Simulation summary

compound & symmetry & theory & remark & result & lab value \\
\hline
CoMn$_{5}$N$_{2}$ & Cmmm & r²SCAN & - & largest atomic moment 3.23 μB; magnetisation 0.00 T; size of the spin polarisation at Fermi level 0.00 %; lead of parallel spins over the best other order -95 meV per magnetic atom & - \\
Ni2InRhO6 & R3 & r²SCAN & - & largest atomic moment 1.31 μB; magnetisation 0.23 T; size of the spin polarisation at Fermi level 100 %; lead of parallel spins over the best other order 46 meV per magnetic atom & - \\
Co$_{10}$MgSi$_{5}$Zn$_{4}$ & I4/m & r²SCAN & - & largest atomic moment 0.64 μB; magnetisation 0.00 T; size of the spin polarisation at Fermi level 0.00 % & - \\
Co$_{12}$CsFe$_{14}$Ga$_{4}$ & P4/mmm & r²SCAN & the magnetic order is undecided & largest atomic moment 3.09 μB; magnetisation 1.73 T; size of the spin polarisation at Fermi level 41 %; lead of parallel spins over the best other order 0.0 meV per magnetic atom & - \\
AgMnSn6O16 & Pmmm & r²SCAN & the magnetic order is undecided & largest atomic moment 2.60 μB; magnetisation 0.13 T; size of the spin polarisation at Fermi level 18 %; lead of parallel spins over the best other order 0.0 meV per magnetic atom & - \\
CaMnSi & P4/nmm & r²SCAN & - & largest atomic moment 3.75 μB; magnetisation 0.00 T; lead of parallel spins over the best other order -297 meV per magnetic atom & ordered moment = 3.27 μB (powder, for Mn, neutron diffraction) \\
Ac$_{2}$AlFeO$_{6}$ & R-3 & HSE06 & - & largest atomic moment 4.02 μB; magnetisation 0.00 T; lead of parallel spins over the best other order -12 meV per magnetic atom & - \\
AuCsCu$_{11}$O$_{16}$Sr$_{3}$ & C2/m & HSE06 & the magnetic order is undecided & largest atomic moment 0.70 μB; magnetisation 0.00 T; lead of parallel spins over the best other order -80 meV per magnetic atom & - \\
Ni$_{3}$Pd & Pmma & r²SCAN & - & largest atomic moment 0.89 μB; magnetisation 0.66 T; size of the spin polarisation at Fermi level 77 %; lead of parallel spins over the best other order 28 meV per magnetic atom & Ni0.75Pd0.25 (alloy, Fm-3m): saturation moment per atom = 0.59 μB \\
K$_{2}$O$_{10}$Ti$_{5}$ & Cmcm & SCAN & the magnetic order is undecided & largest atomic moment 0.39 μB; magnetisation 0.10 T; size of the spin polarisation at Fermi level 99 %; lead of parallel spins over the best other order 0.0 meV per magnetic atom & - \\
K$_{3}$MoO$_{5}$ & P2$_{1}$/c & r2SCAN+U & the magnetic order is undecided & largest atomic moment 0.93 μB; magnetisation 0.07 T; lead of parallel spins over the best other order 0.0 meV per magnetic atom & - \\
Zr3Ta6PbSnC7 & P3m1 & r²SCAN & the magnetic order is undecided & largest atomic moment 0.07 μB; magnetisation 0.02 T; size of the spin polarisation at Fermi level 9 % & - \\
SrLaPrCo2ThO8 & P4bm & HSE06 & 4f moments left out & largest atomic moment 2.48 μB; magnetisation 0.00 T; lead of parallel spins over the best other order -70.4 meV per magnetic atom & - \\
Mn8Sb16O33 & P1 & r2SCAN+U & - & largest atomic moment 4.21 μB; magnetisation 0.00 T; lead of parallel spins over the best other order -25 meV per magnetic atom & - \\
Ca$_{4}$FeLiO$_{16}$Pd$_{10}$ & I-42m & r²SCAN & - & largest atomic moment 3.27 μB; magnetisation 0.11 T; lead of parallel spins over the best other order 21 meV per magnetic atom & - \\
Ba$_{3}$Ir$_{2}$O$_{9}$ & P-3m1 & HSE06 & - & largest atomic moment 1.07 μB; magnetisation 0.00 T; lead of parallel spins over the best other order -80 meV per magnetic atom & - \\
B$_{4}$CaMo & Pbam & r²SCAN & the magnetic order is undecided & largest atomic moment 0.25 μB; magnetisation 0.00 T; size of the spin polarisation at Fermi level 0.00 %; lead of parallel spins over the best other order -4 meV per magnetic atom & - \\
CHgSc$_{3}$ & Pm-3m & r²SCAN & - & largest atomic moment 0.08 μB; magnetisation 0.08 T; size of the spin polarisation at Fermi level 58 %; lead of parallel spins over the best other order 5 meV per magnetic atom & - \\
AsNbS$_{2}$ & P-3m1 & r²SCAN & - & largest atomic moment 0.43 μB; magnetisation 0.00 T; size of the spin polarisation at Fermi level 0.00 %; lead of parallel spins over the best other order -6 meV per magnetic atom & - \\
S$_{8}$Ta$_{5}$ & C2/m & r2SCAN+rVV10 & - & largest atomic moment 0.23 μB; magnetisation 0.00 T; size of the spin polarisation at Fermi level 0.00 %; lead of parallel spins over the best other order -6 meV per magnetic atom & - \\
orthorhombic cobalt orthovanadate & - & r2SCAN+U & - & largest atomic moment 2.59 μB; magnetisation 0.73 T; lead of parallel spins over the best other order 2 meV per magnetic atom & - \\
KCa4Co8GaGe7 & I4mm & r2SCAN+rVV10 & the magnetic order is undecided & largest atomic moment 0.74 μB; magnetisation 0.00 T; size of the spin polarisation at Fermi level 0.00 %; lead of parallel spins over the best other order -2 meV per magnetic atom & - \\
CeIr$_{3}$Sn$_{2}$ & P6mm & r²SCAN & - & largest atomic moment 0.84 μB; magnetisation 0.00 T; size of the spin polarisation at Fermi level 0.00 %; lead of parallel spins over the best other order -10 meV per magnetic atom & - \\
Ti4S5 & P63/mmc & r2SCAN+rVV10 & the magnetic order is undecided & largest atomic moment 0.52 μB; magnetisation 0.00 T; size of the spin polarisation at Fermi level 0.00 %; lead of parallel spins over the best other order -3 meV per magnetic atom & - \\
AlFe$_{2}$RuSc$_{2}$ & Cmcm & r²SCAN & the magnetic order is undecided & largest atomic moment 2.64 μB; magnetisation 0.00 T; size of the spin polarisation at Fermi level 0.00 %; lead of parallel spins over the best other order -2 meV per magnetic atom & - \\
ClEu$_{6}$F$_{13}$ & P2$_{1}$/c & r²SCAN & the magnetic order is undecided & largest atomic moment 6.58 μB; magnetisation 1.56 T; size of the spin polarisation at Fermi level 100 %; lead of parallel spins over the best other order 0.0 meV per magnetic atom & - \\
MnSiZr & P4/nmm & r²SCAN & - & largest atomic moment 3.12 μB; magnetisation 0.00 T; size of the spin polarisation at Fermi level 0.00 %; lead of parallel spins over the best other order -29 meV per magnetic atom & - \\
Ba$_{2}$O$_{10}$ & C2/m & r2SCAN+rVV10 & the magnetic order is undecided & largest atomic moment 0.52 μB; magnetisation 0.38 T; size of the spin polarisation at Fermi level 100 %; lead of parallel spins over the best other order 3 meV per magnetic atom & - \\
D03 Fe3Co & Fm-3m & r²SCAN & - & largest atomic moment 2.87 μB; magnetisation 2.48 T; size of the spin polarisation at Fermi level 21 %; lead of parallel spins over the best other order 309 meV per magnetic atom & Fe3Co (phase not stated): saturation magnetisation = 2.504 T (298 K) \\
La3Ge2Si & Cmcm & r²SCAN & - & largest atomic moment 0.15 μB; magnetisation 0.00 T; size of the spin polarisation at Fermi level 0.00 %; lead of parallel spins over the best other order -11 meV per magnetic atom & - \\
monoclinic Ce$_3$BiGe$_4$O$_{16}$ & C2, no. 5 & r²SCAN & the magnetic order is undecided & largest atomic moment 0.10 μB; magnetisation 0.03 T & - \\
Mn4Fe3CuAs4 & P4/nmm & r²SCAN & the magnetic order is undecided & largest atomic moment 3.89 μB; magnetisation 0.18 T; size of the spin polarisation at Fermi level 33 %; lead of parallel spins over the best other order -135 meV per magnetic atom & - \\